DFT results

r²SCAN predicts that Fe5Co6Si [Immm] has a largest atomic moment of 3.14 μB, a magnetisation of 2.18 T, a size of the spin polarisation at Fermi level of 5 % and a lead of parallel spins over the best other order of 157 meV per magnetic atom. HSEsol predicts that Mg31GeTe24S8 [Cmm2] has a calculated band gap with spin-orbit coupling of 1.41 eV, a density of 3.57 g/cm³ and an energy above competing phases of 60 meV/atom. r²SCAN gives BaSc8C4 [P21/m] a formation energy of -0.48 eV per atom. r²SCAN gives a dilute Cu impurity in ScTaW2C4 [Pnma] a heat of solution of Cu of 3.67 eV, a heat of solution of Cu at saturation of 3.67 eV, a change of volume by one atom of Cu of 9.3 Å³ and an excess of the heat at saturation over that from the element of 0.00 eV. r2SCAN+rVV10 predicts that 1T-CoTe2 has a formation energy of -0.17 eV per atom. Experiment gives CoTe2 (Pnnm) a formation enthalpy of -19.5 kcal/mol, or -0.282 eV/atom (measured at 603-723 K, corrected to 298 K with estimated heat capacity change, emf cell). r2SCAN+rVV10 gives InAlTeO6 [P-31c] a density of 6.15 g/cm³, an energy above competing phases of 13 meV/atom and a cohesive energy of 4.93 eV/atom. r²SCAN predicts that Ir6BeGa4Si [P4mm] has a volume of 13.3 Å³ per atom. r²SCAN predicts that Sr8Ca7CrO16 [P-1] has a volume of 15.4 Å³ per atom. HSE06+D3 gives TbH2Cl [R-3m] (remark: 4f levels left out) a calculated least direct gap of 2.65 eV and a calculated band gap with spin-orbit coupling of 2.43 eV. r2SCAN, against HSE06's band edges predicts that interstitial H in GaAlSb2 [I-42d] has a defect's donor level, below the conduction-band bottom of 0.93 eV, a defect's acceptor level, above the valence-band top of 0.46 eV, a defect's deepest level, from the nearer band edge of 0.46 eV and a formation energy of interstitial H⁺ at the valence-band top of 1.45 eV. r²SCAN predicts that YCuZn [Pnma] has a magnetic moment of 0.00 μB per atom. r²SCAN gives KZr2Nb2Ge2O [P4/nmm] a formation energy of -1.13 eV per atom. rev-vdW-DF2 predicts that CsAgS [P4/nmm] has a volume of 27.3 Å³ per atom. r²SCAN gives Cd5Zn7Se8S4 [P1] a magnetic moment of 0.00 μB per atom. r2SCAN+U predicts that FeVO4-II has a largest atomic moment of 3.99 μB, a magnetisation of 0.00 T and a lead of parallel spins over the best other order of -23 meV per magnetic atom. Experiment gives FeVO4 (P-1) an ordered moment of 4.51 μB (for Fe, the largest of three sites, along the ellipse's major axis, at 2 K, by neutron diffraction). r²SCAN gives K2Na6Mg7ZnH24 [R-3] a volume of 11.3 Å³ per atom. r2SCAN+U gives Sr2ZnNiO5 [P-62m] a magnetic moment of 0.00 μB per atom. r²SCAN gives NiPtZn3Si [F-43m] a volume of 13.8 Å³ per atom. r²SCAN predicts that GaZr2AsTeS [P-4m2] has a density of 6.42 g/cm³, an energy above competing phases of 36 meV/atom, a cohesive energy of 4.88 eV/atom and a states at Fermi level of 0.13 per eV per atom. r2SCAN+rVV10 gives SbOF3 [P21/m] a bulk modulus of 32 GPa. r²SCAN gives the (20-21) surface of Ca2IrSi3 [P6/mmm] a surface energy of 1.07 J/m². HSE predicts that CuHgPS4 [Pna21] has a calculated least direct gap of 2.23 eV and a calculated band gap with spin-orbit coupling of 2.17 eV. r²SCAN predicts that Y17MnGa5HfO36 [Cm] has a formation energy of -3.44 eV per atom. r²SCAN gives LuNi [Pnma] a formation energy of -0.45 eV per atom. Measurements on LuNi (Pnma) find a formation enthalpy of -94.59 kJ/mol (powder, high-temperature direct synthesis calorimetry). r2SCAN+rVV10 predicts that AgBe4Au7O16 [C2/m] has a density of 8.77 g/cm³, an energy above competing phases of 22 meV/atom and a cohesive energy of 4.23 eV/atom. r²SCAN gives calcium ferrite-type SrSc2O4 (100) an ionization energy of 3.51 eV. r²SCAN predicts that Fe14Ru4IrGa4Te4 [P4/mmm] has a magnetic moment of 1.61 μB per atom. r2SCAN+rVV10 predicts that tetragonal CsAuI3 perovskite [I4/mmm] has a shear modulus of 7 GPa and a Young's modulus of 19 GPa. r2SCAN+rVV10 gives Ac2MgSiN4 [P21/m] a volume of 14.7 Å³ per atom. r2SCAN, for its lowest face gives CaWO4 [Pbcn] a surface energy of 0.45 J/m² and an ionisation energy of the face of 7.72 eV. r²SCAN gives Tl6Mo2O9 [Fm-3m] a formation energy of -1.41 eV per atom. r²SCAN predicts that Ti10O19 [C2/m] has a shear modulus of 69 GPa and a Young's modulus of 186 GPa.